{"formula": "B1 gallium monoarsenide", "xc": "DFT-r2SCAN", "volume [Å³/atom]": 18.9, "expt.": "GaAs (F-43m): volume 22.59 Å³/atom (diffraction)"}
{"formula": "body-centered cubic vanadium metal", "xc": "DFT-PBEsol", "remark": "doubtful", "Young's modulus (Hill average) [GPa]": 117.0, "expt.": "Young's modulus 127.6 GPa (isotropic)"}